Calculated properties

HSE06 predicts that the (010) surface of Ti2TaMo6 in C2/m (19.8 Å thick) has an electron work function of 4.75 eV. PBEsol predicts that Na substituting for Sr in Sr2CoMoO6 in I4/m (1 in 6) (remark: not the ground state) has a substitution energy of 3.15 eV. PBEsol+DMFT gives the neutral Ni vacancy (V_{Ni}) (4-fold site) in La2Ni3AgSi4 in P-4m2 (supercell of 30 atoms) a largest persistent d-electron local moment in the paramagnet of 0.060 Bohr magnetons and a largest unscreened (instantaneous) d-shell local moment of 1.008 Bohr magnetons. HSE06 predicts that a (10-10)-oriented film of WRu5 (~8 Å slab cut parallel to {11-20} of the hexagonal parent structure, with Co occupying the outermost Ru sites) has a computed band gap of 0.00 eV. r2SCAN+D3(BJ) predicts that a two-dimensional crystal of Zr3S5Te has a valence band maximum below the vacuum level of 6.24 eV. PBEsol gives the (110) surface of B2 YbIr (9.3 Å thick) (remark: doubtful) a N(E) within ~0.2 eV of EF of 3.938 states/eV per atom. HSE06 gives CsRbK2Pt2Te4 in C2 a harmonic average of the effective mass of holes over crystal directions of 0.613 mₑ, a modulus of rigidity (Hill average) of 8.97 GPa, an isotropic Young's modulus in the Voigt–Reuss–Hill (VRH) scheme of 23.82 GPa, a mixing energy relative to RbKPtTe2 and CsKPtTe2 in the Imm2 structure of 0.809 meV atom⁻¹, a polycrystalline Poisson's ratio ν (Hill average) of 0.328 and a longitudinal wave velocity of the polycrystalline aggregate of 2.497 km s⁻¹. PBEsol predicts that the (100) surface of Ta3Mo in I4/mmm (11.5 Å thick) has a computed band gap of 0.00 eV. HSE06 gives the (110) surface of TiS in I41md (11.3 Å thick) an electron affinity χ of 2.77 eV. LDA gives the (10-10) surface of Sc2InN in P63/mmc (11.2 Å film) a N(E) within ~0.2 eV of EF of 0.623 states/eV per atom. rVV10 predicts that Ta2Mo2S5Se3 in P3m1 has a N(E) within ~0.4 eV of EF of 0.389 states/eV per atom. r2SCAN gives the (110) surface of Fe3PtPd2 in Pmmm (4.3 Å thick) a magnetic moment of 1.81 μ_B/atom. HSE06 predicts that the neutral Ti vacancy (V_{Ti}) (14-fold site) in Ti2Ni2Cu2InAl in P-4m2 (supercell of 32 atoms) has a N(E) within ~0.4 eV of EF of 0.387 states/eV per atom. r2SCAN gives Pb4Mg2Ge2SeS7 in Fmm2 a CBM effective mass of 0.19 mₑ. MACE-MPA-0 (machine-learned potential) predicts that Co2Si in Pnma has a volume per atom of 10.6 Å^3/atom. Experiment gives it a volume of 10.89 Å³/atom (diffraction). PBEsol gives the (110) surface of ScNbO4 in C2/m (7.4 Å film) a valence band maximum below the vacuum level of 7.06 eV. rMS-RPBEl gives the neutral Si vacancy (V_{Si}) (8-fold site) in Hf5Si4 in P-31m (54-atom host supercell, Si-rich regime) (remark: doubtful: it includes the strain energy of another functional's geometry) a formation enthalpy of 0.78 eV. r2SCAN+D3(BJ) gives vanadium incorporated on the Hf sublattice in Hf2ZrTiSe8 in C2/m (on 1 of 8 sublattice sites) a substitution energy of 2.49 eV. HSE06 gives the (11-20) surface of ZrTiAs2 in P-3m1 (7.4 Å film) a N(E) within ~0.2 eV of EF of 0.523 states/eV per atom. PBEsol gives the neutral Mn vacancy (V_{Mn}) in MnRhNiGa in F-43m (supercell of 32 atoms) a N(E) within ~0.4 eV of EF of 0.543 states/eV per atom, a spin polarisation in the vicinity of the Fermi level of -5.91 %, a net magnetic moment of the simulation cell (spin only) of 30.49 Bohr magnetons and a maximum spin magnetic moment on a single atom of 3.472 Bohr magnetons. BLYP gives a neutral Ru vacancy (13-fold site) in WRu3Si2 in P4/mmm (24-atom cell, from the pure elements) (remark: doubtful: it includes the strain energy of another functional's geometry) a formation enthalpy of 1.39 eV. PBEsol predicts that Ba4Si3GeN8 in P-4 has a harmonic average of the effective mass of holes over crystal directions of 0.871 mₑ and a median photon energy of the optical transitions of 6.580 eV. HISS predicts that Y2Ir3Ga in P63/mmc has a N(E) within ~0.4 eV of EF of 0.424 states/eV per atom. PBEsol gives Ti2WCo3Al2Ge in Pm a crystal density of 8.032 g/cm^3, an average distance from each atom to its closest neighbor of 2.414 Å, an a of 5.946 Å, a lattice parameter b of 3.927 Å, a c lattice constant of 5.955 Å and a cell angle beta (conventional cell) of 119.9 deg.